Computed values

- KSrHfBiO6 (F-43m): HSE06@PBE computed smallest direct gap 3.430 eV
- HfTa2NbC4 (Pmm2): r2SCAN lattice constant a 3.189 Å, lattice constant b 4.500 Å, lattice constant c 6.386 Å, density 12.35 g/cm³, mean distance to the nearest neighbour 2.237 Å
- PbSnSTe (R3m), +2.4% biaxial strain in the (0001) plane: PBEsol energy relative to the unstrained cell 7.052 meV/atom, mean in-plane stress, positive in tension 1.641 GPa
- Nb2Mo3 (I4/mmm): PBEsol density of states within about 0.2 eV of the Fermi level 0.531 states/eV per atom
- WMoS4 (P-6m2), [1-100]–[0001] shear strain: +5.4%: LDA computed smallest direct gap 1.617 eV; vs experiment: unstrained WMoS4 (alloy, P63/mmc): smallest direct gap 1.92 eV (80 K, reflectance)
- KAgSeO6 (P312), 12 GPa: PET-OMat-S (machine-learned potential) volume 12.8 Å³/atom
- TaSe2, 2D sheet, +1.5% uniaxial strain along the shortest lattice vector: PBE (remark: without LO-TO splitting) highest zone-center phonon frequency 249 cm-1
- Ni2HgSi (P4/mmm), at 12 GPa: PET-OMat-S (machine-learned potential) (remark: without LO-TO splitting) highest zone-center phonon frequency 352 cm-1
- La2ScFeO6 (P4/mmm): LDA net magnetic moment 0.23 μB/atom
- SnGeO2 (Cm): LDA mean electron effective mass 0.34 m_e
- Fe2PtNi9 (P4/mmm): PBEsol net magnetic moment 0.93 μB/atom
- CdSn3O4 (P4mm), constrained to the MgSn3O4 lattice: r²SCAN+rVV10 computed smallest direct gap 1.288 eV
- Cd5SnS2Se4 (P3m1): PBE (remark: doubtful) hole mass (harmonic mean over directions) 1.619 m_e
- InScO3 (R32): PBE mean electron effective mass 0.35 m_e
- AlVC2 (R3m): HSEsol computed smallest direct gap 2.092 eV
- W3NbS5Se3 (P3m1): rev-vdW-DF2 formation energy -0.86 eV/atom
- Lu2GaAlO6 (Cm): PBEsol density 7.840 g/cm³, mean distance to the nearest neighbour 1.922 Å, lattice constant a 12.04 Å, lattice constant b 3.223 Å, lattice constant c 5.934 Å, β of the conventional cell 93.89 °
- SnPtS2Se2, 2D sheet, +2.4% in-plane biaxial strain: PBE computed smallest direct gap 1.234 eV
- AgAlTe2 (Amm2): PBE+D3(BJ) volume 26.1 Å³/atom; vs experiment: AgAlTe2 (I-42d): volume 29.31 Å³/atom (diffraction)
- Ni3In2Sb2 (C2/m): r2SCAN shortest distance from Ni to its first shell of neighbours 2.486 Å, longest distance from Ni to its first shell of neighbours 2.934 Å
- MgZnO2 (P3m1): r2SCAN (remark: doubtful: it includes the strain energy of another functional's geometry) formation energy -2.29 eV/atom
- BiScO3 (R3c), (0001) biaxial strain, ε = -1%: HSE06 computed smallest direct gap 4.330 eV
- CdZrO2Br2 (P4mm): PBE+D3(BJ) volume 19.0 Å³/atom
- AuIn2Sb2 (P-3m1): SevenNet-l3i5 (machine-learned potential) (remark: without LO-TO splitting) highest zone-center phonon frequency 135 cm-1
- GePbCSn (P3m1): WC density of states within about 0.2 eV of the Fermi level 0.294 states/eV per atom
- YScSi2O7 (C2), (001) biaxial strain, ε = +0.75%: PBE energy relative to the unstrained cell 0.824 meV/atom, mean in-plane stress, positive in tension 1.605 GPa
- ZrSnSi2O8 (Pm): MACE-MPA-0 (machine-learned potential) (remark: without LO-TO splitting) highest zone-center phonon frequency 850 cm-1
- B2PN (P-4m2): HSE03 computed band gap 1.04 eV
- AlBP2 (C2/m), 8 GPa: rev-vdW-DF2 volume 13.6 Å³/atom
- PbSn (R-3m): PBEsol density of states within about 0.2 eV of the Fermi level 0.541 states/eV per atom, mean Fermi velocity 12.66 10⁵ m/s
- Sn2ZrHfO6 (R3m): r2SCAN formation energy -2.68 eV/atom
- WMoN2 (P3m1), (0001) biaxial strain, ε = -1%: PBE strain normal to the (0001) plane 0.604 %